La2MnZn4Pb (Cmcm) by DFT-PBE => a-axis lattice constant 4.557 Å, cell length b 16.96 Å, c-axis length 9.309 Å
β-MnO2 (P42/mnm) by DFT-PBEsol (remark: not the ground state) => magnetization M 1.0 μ_B/atom
SnSi3 (P3m1), uniaxial strain ∥ [11-20]: +1.6%, transverse dimensions constant by DFT (LDA) (remark: without LO-TO splitting) => highest Γ-point phonon frequency 456 cm-1
PdH (Fm-3m), +0.8% biaxial strain in the (001) plane by AM05 => electronic density of states near the Fermi level (within about 0.2 eV) 0.241 states/eV per atom, average vF 7.574 10⁵ m/s
ScCu2InO4 (C2/m), ε_biax = +2.4% in the (100) plane by DFT-PBEsol => a-axis lattice constant 11.43 Å, cell length b 3.335 Å, c-axis length 5.806 Å, density 5.347 g/cm^3, mean NN distance 1.904 Å, shortest O nearest-neighbour distance 1.813 Å
CsAsBr4 (Cmmm) by PET-OMAD-S (machine-learned potential) => formation energy from the elements -0.9 eV atom⁻¹
alpha-Ga2O3 (R-3c), -1.6% biaxial strain in the (0001) plane by DFT-PBEsol => orientationally averaged effective hole mass (harmonic average) 1.264 m0, E(ε) − E(0) 7.572 meV atom⁻¹, mean in-plane stress σ∥ (positive = tensile) -7.639 GPa
SiO2 (silicon(IV) oxide) (I4/mcm) by rev-vdW-DF2 => average volume per atom 13 Å^3/atom; vs measured: SiO2 (P3221): volume = 12.54 Å³/atom (diffraction)
LiFeN (P63mc) by MACE-MPA-0 (machine-learned potential) (remark: doubtful: it relaxed to a cell whose proportions differ from the given one's by over 8%) => average volume per atom 10 Å^3/atom
Nb3CN2 (P-3m1) by DFT-PBE => electronic density of states near the Fermi level (within about 0.2 eV) 0.433 states/eV per atom
MgTe2 (magnesium ditelluride) (P63/mmc) by PBEsol+D3(BJ) => average volume per atom 31 Å^3/atom; vs measured: MgTe2 (Pa-3): volume = 28.89 Å³/atom (diffraction)
Ni4TiZrSi4 (Cmmm) by optB88-vdW => average volume per atom 14 Å^3/atom